[r2SCAN meta-GGA] SmCoBi [#216]: formation energy = -0.39 eV per atom
[r2SCAN meta-GGA] RbCdCl3 [P4/mbm]: formation energy = -1.76 eV per atom; vs observed: RbCdCl3 (Pnma): formation enthalpy -856.3 kJ/mol, or -1.775 eV per atom (by solution calorimetry)
[r²SCANh] KF [#216]: magnetic moment = 0.00 μB per atom
[r2SCAN meta-GGA] ScTiIn2 [#123]: shear modulus = 54 GPa, Young's modulus = 133 GPa
[r2SCAN meta-GGA] RbVO3 [#57]: density = 3.56 g/cm³, energy above competing phases = -20 meV/atom, cohesive energy = 5.33 eV/atom
[r2SCAN meta-GGA] MnGeO3 [#221]: magnetic moment = 0.00 μB per atom
[r²SCAN+rVV10] SrGeP2 [#122]: volume = 23.9 Å³ per atom
[r²SCAN+rVV10] Cd3In2S6 [P3m1]: formation energy = -0.72 eV per atom
[r²SCAN+rVV10] Mn4P2Se [#119]: magnetic moment = 0.00 μB per atom
[r²SCAN+rVV10] Ba(OH)2·2H2O [Pm]: density = 3.40 g/cm³, energy above competing phases = 34 meV/atom, cohesive energy = 3.98 eV/atom
[r2SCAN meta-GGA] Sc2Ir3Cu6Zn6 [#139]: magnetic moment = 0.00 μB per atom
[r2SCAN meta-GGA] BaLaMgTaO6 [F-43m]: magnetic moment = 0.00 μB per atom
[r2SCAN meta-GGA] NaNiPd2O4 [P42/mmc]: magnetic moment = 0.06 μB per atom
[HSE06 hybrid DFT] NaAsSeS [#9]: calculated least direct gap = 1.36 eV
[r2SCAN meta-GGA] MnCo2Zn [#225]: largest atomic moment = 3.23 μB, magnetisation = 0.00 T, size of the spin polarisation at Fermi level = 0.0 %, lead of parallel spins over the best other order = -16 meV per magnetic atom
[r²SCAN+rVV10] Bi2InO4Cl [#123]: density = 8.25 g/cm³, energy above competing phases = -2 meV/atom, cohesive energy = 4.15 eV/atom
[r2SCAN meta-GGA] Ti3NiBe3Al2 [#189]: formation energy = -0.28 eV per atom
[HSE06 hybrid DFT] Cs2AgScF6 [#225]: calculated band gap = 5.72 eV
[r2SCAN meta-GGA] LiY2CuSn2 [P3m1]: magnetic moment = 0.00 μB per atom
[r²SCAN+U+rVV10] Li2MoCl6 [#148]: formation energy = -1.52 eV per atom
[r²SCAN+U+rVV10] FeF2 [#12]: largest atomic moment = 3.43 μB, magnetisation = 0.42 T, lead of parallel spins over the best other order = -13 meV per magnetic atom; vs observed: FeF2 (P42/mnm): ordered moment 4 μB (for Fe, 23 K); FeF2 (amorphous): saturation moment per atom 1.3 μB (film, approximate; saturated at high field, below 21 K, magnetization)
[r²SCAN+U] Ni9O10 [C2/m]: largest atomic moment = 1.66 μB, lead of parallel spins over the best other order = -64.1 meV per magnetic atom
[HSEsol] Tl3SbS3 [#160]: magnetic moment = 0.00 μB per atom
[HSE06 hybrid DFT] LuCmO3 [#161]: calculated least direct gap = 4.83 eV
[r2SCAN meta-GGA] 6R-CaSi2 [R-3m]: density = 2.44 g/cm³, energy above competing phases = -16 meV/atom, cohesive energy = 4.24 eV/atom, states at Fermi level = 0.15 per eV per atom; vs observed: density 2.5 g/cm³ (298 K)
[HSE06 hybrid DFT] Ag2BaGeSe4 [#23]: formation energy = -0.85 eV per atom
[rev-vdW-DF2] NaNbOBr4 [#1]: magnetic moment = 0.00 μB per atom
[r2SCAN meta-GGA] CaMgSn2N4 [#166]: density = 6.12 g/cm³, energy above competing phases = 47 meV/atom, cohesive energy = 4.19 eV/atom
[DFT (PBE)] CsRbAu2 [#59]: formation energy = -0.28 eV per atom
[r²SCAN+U] CrTaF8 [C2/c] (remark: the magnetic order is undecided): magnetic moment = 0.30 μB per atom
[r²SCAN+U] Li2CrCl4 [#64] (remark: the magnetic order is undecided): magnetic moment = 0.57 μB per atom
[HSE06 hybrid DFT] double perovskite Ba2MgUO6: formation energy = -3.17 eV per atom; vs observed: formation enthalpy -3245.9 kJ/mol (298.15 K)